Calculated properties

1. orthorhombic ordered Ge0.5Si0.5O2 (space group Cmmm), +2% [010] uniaxial strain: PET-MAD-S 1.6 (machine-learned potential) atomic volume 8.7 Å^3/atom
2. rhombohedral ordered Ge0.7Si0.3 (space group R3m), +3% [0001] uniaxial strain: DFT-PBE atomic volume 23.3 Å^3/atom
3. TaVN2 (space group P4/mmm): DFT-PBE (remark: not the ground state) atomic volume 10.0 Å^3/atom
4. SnSiO4 (space group Cc), -1.2% uniaxial strain along [010]: rigid-ion Morse (force field) (remark: doubtful: it relaxed to a cell whose proportions differ from the given one's by over 8%) atomic volume 16.3 Å^3/atom
5. antifluorite Mg2Ge (space group Fm-3m): PET-OMAD-S (machine-learned potential) atomic volume 21.4 Å^3/atom
6. rhombohedral ScGa2AlO6 (space group R3), +3% (0001) biaxial strain: DFT-PBE atomic volume 10.6 Å^3/atom
7. orthorhombic ordered InP0.5As0.5 (space group Pmn2_1), -1% [100] uniaxial strain: SevenNet-0+D3(BJ) (machine-learned potential) atomic volume 26.7 Å^3/atom
8. ZrTi4N5 (space group R-3m), +0.8% biaxial strain in the (10-10) plane: LAK atomic volume 10.4 Å^3/atom
9. In3NSb2 (space group I-4m2): MACE-MPA-0 (machine-learned potential) atomic volume 27.8 Å^3/atom
10. hexagonal Ti2InN (space group P6_3/mmc), at 12 gigapascals: SevenNet-l3i5 (machine-learned potential) atomic volume 13.6 Å^3/atom
11. trigonal ordered Na0.5Li0.5Te0.25Se0.75 (space group P3m1): DFT-PBE atomic volume 24.4 Å^3/atom
12. trigonal ordered In0.5Sc0.5N (space group P3m1): PET-OMat-S (machine-learned potential) atomic volume 15.3 Å^3/atom
13. trigonal ordered GaSe0.75S0.25 (space group P3m1): DFT (LDA) atomic volume 22.9 Å^3/atom
14. GaAlN2 (space group P3m1): DFT-r2SCAN atomic volume 10.9 Å^3/atom
15. monoclinic ordered Cd0.5Zn0.5WO4 (space group P2): CHGNet 0.3.0 (machine-learned potential) atomic volume 12.4 Å^3/atom
16. CoCuSn2 (space group P-3m1), -0.8% biaxial strain in the (11-20) plane: PET-OMat-S (machine-learned potential) atomic volume 18.0 Å^3/atom
17. monoclinic ordered In0.125Ga0.375Al0.5N (space group Cm), +1% [001] uniaxial strain: DFT-PBEsol atomic volume 11.4 Å^3/atom
18. tetragonal Al2CoCu (space group P4/mmm): DFT-PBEsol atomic volume 12.1 Å^3/atom
19. rhombohedral Ti2Ru4PtAl3 (space group R3m), -3% [0001] uniaxial strain: r2SCAN+rVV10 atomic volume 13.6 Å^3/atom
20. epsilon-FeSi: DFT-PBEsol atomic volume 10.7 Å^3/atom
21. L10 NiFe (space group P4/mmm), +2% biaxial strain in the (110) plane: DFT-PBEsol atomic volume 10.9 Å^3/atom; vs experiment: unstrained NiFe (P4/mmm): volume 11.49 Å³/atom (diffraction)
22. monoclinic Pb3Si3N8 (space group Pm): PET-OMat-S (machine-learned potential) atomic volume 14.2 Å^3/atom
23. Al4As3Sb (space group Pmm2): DFT (LDA) atomic volume 23.7 Å^3/atom
24. monoclinic Li5AgCl6 (space group C2/m): PET-MAD-S 1.6 (machine-learned potential) atomic volume 17.8 Å^3/atom